Within DFT-LDA, AuLiS (Fddd) ((100) in-plane biaxial strain of +1%) is found to have a calculated smallest direct gap of 1.042 eV. BaYbPCl (R3m) (on the lattice of BaYbPBr) was studied in GGA-PBE (remark: 4f levels left out), where its calculated smallest direct gap equals 1.523 eV. Within r2SCAN+rVV10, ordered HfS1.5Se0.5 (P3m1) is found to have a calculated smallest direct gap of 1.721 eV. AlGa5N6 (Cm) ((001) in-plane biaxial strain of -2.4%) was studied in GGA-PBEsol, where its calculated smallest direct gap equals 2.330 eV. Within GGA-PBE, a 2D form of InSbTe3 (+2% uniaxial strain along the shortest lattice vector, other dimensions fixed) is found to have a calculated smallest direct gap of 0.999 eV. ordered Sc0.625Al0.375N (Pm) was studied in GGA-PBE, where its calculated smallest direct gap equals 0.456 eV. Within r2SCAN meta-GGA, Al2GaAsSb2 (Imm2) (under 3 GPa) is found to have a calculated smallest direct gap of 1.077 eV. TiSi2O6 (C222) (on the lattice of SnSi2O6) was studied in GGA-PBE, where its calculated smallest direct gap equals 4.059 eV. CuAu-ordered Ga2AsP (P-4m2) (on the lattice of Al2AsP) was studied in GGA-PBEsol, where its calculated smallest direct gap equals 0.773 eV. In the lab, GaP0.5As0.5 (alloy, F-43m) shows a smallest direct gap of 2.04 eV (polycrystal, 1e+17 carriers per cm³, 300 K, electroreflectance). ordered Sn0.25Ge0.75O2 (Immm) was studied in DFT-LDA, where its calculated smallest direct gap equals 0.897 eV. ordered Cd0.5Zn0.5S0.5Se0.5 (P3m1) (lattice parameters set to HgZnSSe values) was studied in HSE06@PBE, where its calculated smallest direct gap equals 2.098 eV. Measurements on Cd0.5Zn0.5S0.5Se0.5 (wurtzite, P63mc) find a band gap of 2.45 eV (film, 300 K, optical transmission). TaScBa2O6 (Amm2) (+1% strain along [010], no Poisson relaxation) was studied in GGA-PBE, where its calculated smallest direct gap equals 1.864 eV. Measurements on unstrained TaScBa2O6 (Fm-3m) find a band gap of 4.66 eV (powder, diffuse reflectance). BaLa2TiO6 (R32) (at 8 GPa) was studied in GGA-PBE, where its calculated smallest direct gap equals 2.218 eV. Sn3HfO8 (C2/m) (lattice parameters set to HfTi3O8 values) was studied in GGA-PBE, where its calculated smallest direct gap equals 3.123 eV. Within HSEsol, ordered Cd0.5Zn0.5O (R-3m) (under 12 GPa) is found to have a calculated smallest direct gap of 1.792 eV. Within PBE0@PBE, wurtzite beryllium sulfide is found to have a calculated smallest direct gap of 6.973 eV. Within GGA-PBEsol, famatinite Ga0.75Al0.25As is found to have a calculated smallest direct gap of 0.746 eV. In experiments on Ga0.75Al0.25As (alloy, F-43m), the band gap is 1.81 eV (film, 300 K, direct, reflectivity). ordered Sn0.5Si0.5O2 (Cmmm) ((001) in-plane biaxial strain of +1.6%) was studied in GW (G₀W₀@PBE), where its calculated smallest direct gap equals 3.888 eV. Within GGA-PBEsol, ordered Mg1.5Zn0.5SiO4 (R-3m) is found to have a calculated smallest direct gap of 3.613 eV. Rb2SnCl6 (rubidium hexachlorostannate) (Fm-3m) (lattice parameters set to K2SnCl6 values) was studied in AM05, where its calculated smallest direct gap equals 2.269 eV. When unstrained Rb2SnCl6 (Fm-3m) is measured, the optical gap is 4.42 eV (powder, diffuse reflectance). Within HSEsol, InScO3 (R3c) is found to have a calculated smallest direct gap of 4.338 eV. Ru4Ge3Si (R3) was studied in GGA-PBE (remark: doubtful: the gap is so narrow that the bands may be crossed or inverted), where its calculated smallest direct gap equals 0.251 eV. Within r2SCAN meta-GGA, h-barium titanate is found to have a calculated smallest direct gap of 2.190 eV. As measured, BaTiO3 (P4mm) has a smallest direct gap of 3.05 eV (298 K, optical absorption). Within GW (G₀W₀@PBE), rock-salt CsCl (Fm-3m) is found to have a calculated smallest direct gap of 7.575 eV. As measured, CsCl (Pm-3m) has a band gap of 8.3 eV. MoCaPb2O6 (Fm-3m) (lattice parameters set to Ba2CaMoO6 values) was studied in GGA-PBE, where its calculated smallest direct gap equals 1.674 eV. Within GW (G₀W₀@PBE), CaMg2Bi2 (P-3m1) is found to have a calculated smallest direct gap of 1.109 eV. Within GGA-PBE, antifluorite Rb2Se (Fm-3m) (at 2 GPa) is found to have a calculated smallest direct gap of 2.465 eV. Within HSE06@PBE, cubic perovskite lead metastannate is found to have a calculated smallest direct gap of 4.148 eV. Measurements on PbSnO3 (Fd-3m) find a band gap of 2.8 eV (powder, UV-vis diffuse reflectance). Within PBE0+D4, AlN (F-43m) (+2% uniaxial strain along [001], other dimensions held) is found to have a calculated smallest direct gap of 5.843 eV. In experiments on AlN (F-43m), the smallest direct gap is 5.93 eV (film, spectroscopic ellipsometry). Within HSE06@PBE, AlGe2TaO6 (P4/mmm) (at 20 GPa) is found to have a calculated smallest direct gap of 2.285 eV. Within GGA-PBEsol, wurtzite magnesium telluride is found to have a calculated smallest direct gap of 2.395 eV. When it is measured, the band gap is 3.49 eV (β, wurtzite, direct). Within r2SCAN meta-GGA, Ga2Ca2O5 (Ima2) is found to have a calculated smallest direct gap of 3.002 eV.